When TlCl (Pm-3m) is measured, the volume is 29.68 Å³/atom (diffraction). thallium(I) chloride [Pm$\bar{3}$m, cubic] was studied in r²SCAN+rVV10, where its cell volume per atom equals 27.4 Å³ per atom. Sn2TeSe [R3m] was studied in HSE06, where its computed VBM–CBM gap equals 0.22 eV. Pt$_2$ZrAl [P6$_3$/mmc, hexagonal] was studied in PBEsol, where its cell volume per atom equals 16.9 Å³ per atom. Hg$_3$Cd$_4$O$_6$(OH)Cl [P2$_1$/c, monoclinic] was studied in r²SCAN+rVV10, where its heat of formation equals -0.99 eV atom⁻¹. Within r2SCAN, TaCoGe [F-43m] is found to have a heat of formation of -0.48 eV atom⁻¹. Within r2SCAN, GeNb$_4$S$_4$ [I4/mcm, tetragonal] is found to have a computed VBM–CBM gap of 0.00 eV. Within r2SCAN, Nb$_4$CuC$_2$ [P6$_3$/mmc, hexagonal] is found to have a D$_{calc}$ of 7.76 g cm⁻³, a formation energy with respect to competing phases of 127 meV/atom, an atomisation energy per atom of 6.79 eV atom⁻¹ and a DOS at E$_F$ of 0.60 per eV per atom. Within r2SCAN, CuBe$_3$AlO$_5$ [R$\bar{3}$m, rhombohedral] is found to have a compression modulus of 209 GPa. Within r2SCAN, La$_2$PbBi [Cmcm, orthorhombic] is found to have a total magnetic moment per atom of 0.00 μB/atom. a (11$\bar{2}$0)-oriented Sc$_3$MoO$_6$ surface [R$\bar{3}$, rhombohedral] was studied in r²SCAN+U, where its E$_{surf}$ equals 1.58 J m-2. a (110)-oriented Mn$_2$Si(P$_2$O$_7$)$_2$ surface [C2/c, monoclinic] was studied in r²SCAN+U, where its IP equals 7.20 eV. Within r²SCAN with independent particles and HSE06's gap, where absorption reaches 1 per μm, AgHgVO4 [Fdd2] (gap: HSE06, wavelength: 355, thickness: 500) is found to have an absorption onset (α = 1 μm⁻¹) of 2.99 eV. In experiments on AgAsS2 (R-3), the volume is 21.44 Å³/atom (diffraction). trechmannite AgAsS$_2$ was studied in r²SCAN+rVV10, where its cell volume per atom equals 22.7 Å³ per atom. Within r²SCAN+rVV10, KLiY$_2$Ge$_2$S$_6$ [P2$_1$/m, monoclinic] is found to have an elongation ratio of the Wulff shape of 1.47, an equilibrium crystal shape (ECS) flatness of 1.44, a relative area of the most exposed facet family in the Wulff construction of 40 %, a mean specific surface energy of the Wulff polyhedron of 0.34 J m-2, a ΔE$_f$ (5 nm particle) of -1.413 eV atom⁻¹ and a particle sphericity from the Wulff construction of 0.83. Within r2SCAN, Se$_6$S [C2, monoclinic] is found to have a shear modulus G of 7 GPa and a Young's modulus of elasticity of 18 GPa. Zr$_3$SbO$_8$ [P1, triclinic] was studied in r2SCAN, where its shear modulus G equals 77 GPa and its Young's modulus of elasticity equals 201 GPa. Ir$_2$AgP$_2$Cl [P4mm, tetragonal] was studied in r2SCAN, where its heat of formation equals -0.50 eV atom⁻¹. Within r2SCAN, a (107)-oriented K$_2$NbO$_3$Cl surface [I4mm, tetragonal] is found to have an E$_{surf}$ of 0.53 J m-2. NbMoC [P3m1, trigonal] was studied in r2SCAN, where its shear modulus G equals 144 GPa and its Young's modulus of elasticity equals 362 GPa. Within r2SCAN, the (201) surface of Mo3B2 [P4/mbm] is found to have a work function Φ of 4.68 eV. TcPt15S16 [I-4] was studied in r2SCAN, where its total magnetic moment per atom equals 0.00 μB/atom. Within HSE06, ThZr$_2$O$_6$ [C2/m, monoclinic] is found to have a computed VBM–CBM gap of 6.18 eV. Bi$_{12}$ZnGa$_{11}$O$_{48}$ [Cmmm, orthorhombic] was studied in HSE06, where its computed VBM–CBM gap equals 0.60 eV. Within r2SCAN, Ti$_4$N$_3$ [C2/m, monoclinic] is found to have a cell volume per atom of 10.8 Å³ per atom.